DFT results

Q: What does GGA-PBEsol give for Ag5 La1 in F-43m?
A: The DOS within ~0.2 eV of EF is 0.539 states/eV per atom, the GH is 29.21 GPa, the modulus of elasticity (Hill average) is 79.57 GPa, the elastic stiffness constant C11 is 132.2 GPa, the elastic stiffness constant C12 is 77.88 GPa and the elastic stiffness constant C44 is 30.66 GPa.

Q: What does HSE06 hybrid DFT give for NbW2Mo in F-43m?
A: The heat of formation is -0.09 eV per atom.

Q: What does SOGGA give for S3 Sr1 in Aea2?
A: The softest optical mode frequency at q = 0 (negative if unstable) is 44.33 cm⁻¹.

When unstrained MnPt3 (Pm-3m) is measured, the saturation moment per atom is 1.01 μB.
Q: What does PBEsol+SOC give for L12 MnPt3 in Pm-3m (-0.8% biaxial strain parallel to (110))?
A: The magnetic moment per atom is 1.03 μ_B/atom.

Q: What does PET-OMAD-S (machine-learned potential) give for Ga1 O3 Y1 in R3c?
A: The GH is 62.56 GPa, the modulus of elasticity (Hill average) is 162.9 GPa, the highest zone-center phonon frequency of the computed cell is 658.0 cm⁻¹, the energy relative to the composition-weighted average of Ga2O3 and Y2O3 in their R-3c forms is 4.723 meV/atom, the Poisson's ratio from the Hill-averaged bulk and shear moduli is 0.302 and the polycrystalline longitudinal sound velocity is 6.010 km/s.

Task: estimate the r2SCAN meta-GGA result for AgRhS2 in R-3m.
Answer: electron effective mass 0.30 m_0

Q: What does r²SCAN+SOC give for Au2 Sn1 Y1 in I4/mmm?
A: The DOS within ~0.2 eV of EF is 0.322 states/eV per atom and the average Fermi velocity is 10.29 10⁵ m/s.

Q: What does GGA-PBEsol give for Mn1 Nb2 V1 in Fm-3m (remark: without LO-TO splitting)?
A: The highest Γ-point phonon frequency is 273 cm⁻¹.

Task: estimate the r2SCAN meta-GGA result for Ca3 N1 P1 in P6_3/mmc.
Answer: calculated energy band gap 1.16 eV

Task: estimate the GGA-PBEsol result for Ca1 H6 Mg2 in P4/mmm (+1.6% biaxial strain parallel to (110)).
Answer: strain energy 1.925 meV/atom and average in-plane stress (tensile positive) 1.624 GPa

Task: estimate the SOGGA result for D03 Mg3Nd.
Answer: heat of formation -0.07 eV per atom

Task: estimate the r2SCAN meta-GGA result for Ag1 B1 in P-3m1.
Answer: resistivity–mean free path product in the basal plane 6.770 10⁻¹⁶ Ω m² and bulk resistivity × MFP, c direction 14.18 10⁻¹⁶ Ω m²

Q: What does DFT-LDA give for ordered AlAs0.25P0.75 in P3m1?
A: The harmonic average of the effective mass of holes over crystal directions is 0.366 m_0, the GH is 45.94 GPa, the modulus of elasticity (Hill average) is 116.7 GPa, the elastic stiffness constant C11 is 152.7 GPa and the elastic stiffness constant C12 is 57.62 GPa.

Task: estimate the GGA-PBEsol result for MgLaPd2 in R-3m (remark: doubtful).
Answer: unscreened plasma frequency along c 3.142 eV

Task: estimate the vdW-DF-cx result for Ba1 F6 Li1 Zn1 in P312 (remark: doubtful: a missing or small moment may come from starting with too little spin, or none).
Answer: calculated energy band gap 0.00 eV

Task: estimate the AM05 result for ZrPd2P2 in P-3m1.
Answer: V/N 16.1 Å³/atom